Q: What does DFT (PBEsol) give for HfTiC2O8 in I-4m2 (at 1.5 GPa)?
A: The length of lattice vector a is 6.268 Å, the lattice constant c is 5.317 Å, the ρ_calc is 6.016 g cm⁻³, the average nearest-neighbor distance is 1.507 Å and the average Ti-site bond length (8 nearest neighbors) is 2.070 Å.

Task: estimate the DFT (PBEsol) result for CoAuCu2Sn4 in P2/m (-2% biaxial strain in the (001) plane).
Answer: length of lattice vector a 5.072 Å, b 4.007 Å, lattice constant c 7.259 Å, ρ_calc 9.653 g cm⁻³, average nearest-neighbor distance 2.577 Å and minimum first-shell distance around Au 2.536 Å

Task: estimate the DFT (PBEsol) result for fluorite CaF2.
Answer: length of lattice vector a 5.418 Å, ρ_calc 3.260 g cm⁻³, average nearest-neighbor distance 2.346 Å, minimum first-shell distance around Ca 2.346 Å and largest Ca–ligand distance in the first coordination shell 2.346 Å
In experiments on CaF2 (Fm-3m), a = 5.451 Å and the density is 3.18 g/cm³ (natural).

Task: estimate the DFT (r2SCAN) result for Na9Ga4 intermetallic in Cmcm.
Answer: length of lattice vector a 5.340 Å, b 9.252 Å, lattice constant c 27.21 Å, ρ_calc 2.401 g cm⁻³, average nearest-neighbor distance 2.891 Å and minimum first-shell distance around Na 3.020 Å

Q: What does DFT (LDA) give for an atomically thin sheet of HfZrSe4 (hafnium zirconium selenide)?
A: The length of lattice vector a is 3.695 Å, the b is 6.383 Å, the average nearest-neighbor distance is 2.636 Å, the separation of the outermost nuclei along the surface normal is 3.131 Å, the minimum first-shell distance around Se is 2.631 Å and the largest Se–ligand distance in the first coordination shell is 2.652 Å.

Task: estimate the DFT (PBE) result for YFe2Al10 intermetallic in Cmcm.
Answer: length of lattice vector a 8.934 Å, b 10.13 Å and lattice constant c 8.978 Å
When it is measured, a = 8.965, b = 10.158, c = 9.011 Å (295 K, diffraction, on the paper's own axes).

Q: What does DFT (PBE) give for η2-AlCu?
A: The length of lattice vector a is 12.10 Å, the b is 4.098 Å, the lattice constant c is 6.923 Å, the ρ_calc is 5.329 g cm⁻³, the average nearest-neighbor distance is 2.472 Å and the lattice parameter β (conventional cell) is 124.7 degrees.
When it is measured, the density is 5.31 g/cm³ (η).

Task: estimate the DFT (PBEsol) result for SrCu2N2 (strontium copper nitride) in P2/m ((010) plane strained biaxially by -1.5%).
Answer: length of lattice vector a 3.995 Å, b 3.338 Å, lattice constant c 5.310 Å, ρ_calc 6.021 g cm⁻³, average nearest-neighbor distance 2.022 Å and minimum first-shell distance around N 1.826 Å

Task: estimate the DFT (PBE) result for HfTiO4 (hafnium titanium oxide) in Cm (under uniaxial strain of -2% in the [010] direction).
Answer: length of lattice vector a 12.99 Å, b 3.817 Å, lattice constant c 6.854 Å, ρ_calc 5.959 g cm⁻³, average nearest-neighbor distance 1.909 Å and minimum first-shell distance around O 1.738 Å
Experiment gives unstrained HfTiO4 (Pbcn) a density of 7.21 g/cm³.

Task: estimate the PBE+D3(BJ) result for Zr5AsPTe4 in R3m (-1% biaxial strain in the (0001) plane).
Answer: length of lattice vector a 3.755 Å, lattice constant c 61.45 Å, ρ_calc 7.118 g cm⁻³, average nearest-neighbor distance 2.737 Å, minimum first-shell distance around Zr 2.566 Å and largest Zr–ligand distance in the first coordination shell 2.954 Å

Task: estimate the DFT (PBE) result for Ba3Ni4Ga4 in I-43m.
Answer: length of lattice vector a 7.773 Å

Q: What does rev-vdW-DF2 give for InVP2Cl2 in Pm?
A: The length of lattice vector a is 4.502 Å, the b is 3.406 Å, the lattice constant c is 8.215 Å, the ρ_calc is 3.941 g cm⁻³, the average nearest-neighbor distance is 2.438 Å and the lattice parameter β (conventional cell) is 92.38 degrees.